Simulation summary

| Formula | Space group | Case | Functional | Result | expt. |
|---|---|---|---|---|---|
| SrLaTaO5 | Cmc21, no. 36 | - | r2SCAN+rVV10 | crystal density 7.40 g/cc; energy relative to competing phases 60 meV/atom; cohesive energy 7.05 eV atom⁻¹ | - |
| Ba2Cr3CoAs4 | C2/m, no. 12 | - | r²SCAN | net magnetic moment μ 0.90 μB per atom | - |
| Hf2MoHg | Fm-3m, no. 225 | no spin | r²SCAN | crystal density 14.01 g/cc; cohesive energy 4.75 eV atom⁻¹; total density of states (TDOS) at E_F 0.624 per eV per atom | - |
| SrSiTeO6 | P-31c, no. 163 | - | r²SCAN | crystal density 4.88 g/cc; energy relative to competing phases 8 meV/atom; cohesive energy 5.17 eV atom⁻¹ | - |
| zircon-type EuVO4 | - | - | r2SCAN+rVV10 | crystal density 5.36 g/cc; energy relative to competing phases 5 meV/atom; cohesive energy 6.15 eV atom⁻¹ | - |
| BaF2 | P21/m, no. 11 | - | HSE06 | cell volume per atom 19.3 Å3/atom | BaF2 (Fm-3m): volume = 19.86 Å³/atom (diffraction) |
| Rb6Pb2EuTe6 | R-3, no. 148 | - | PBE | net magnetic moment μ 0.47 μB per atom | - |
| CoO | F-43m | - | r2SCAN+U | highest magnetic moment on any atom 2.44 Bohr magnetons; saturation magnetization 0.00 T; magnetic energy difference ΔE = E_other − E_FM (lowest-energy other order) -82 meV per magnetic atom | CoO (NaCl type): ordered moment = 3.8 μB (for Co, low temperature, type 2 structure, moment 11.5 deg from [001], neutron diffraction) |
| PdPb7 | I4/m, no. 87 | - | r²SCAN | cell volume per atom 29.2 Å3/atom | - |
| Y2ScH3Te3 | P63/mmc, no. 194 | - | r2SCAN+rVV10 | crystal density 6.05 g/cc; energy relative to competing phases 57 meV/atom; cohesive energy 4.27 eV atom⁻¹ | - |
| NaH2PO4 | Fdd2, no. 43 | - | r2SCAN+rVV10 | ΔH_f -1.95 eV atom⁻¹ | NaH2PO4 (P21/c): formation enthalpy = -1536.8 kJ/mol, or -1.991 eV/atom (298 K) |
| Ag3BaTa3O10 | Fmm2, no. 42 | - | PBE | net magnetic moment μ 0.00 μB per atom | - |